Pr5Si3N9 (Cmce): calculated and measured properties

Volume. Calculations give 14.1 Å³/atom with r2SCAN. Measurements give 13.71 Å³/atom (293 K, diffraction).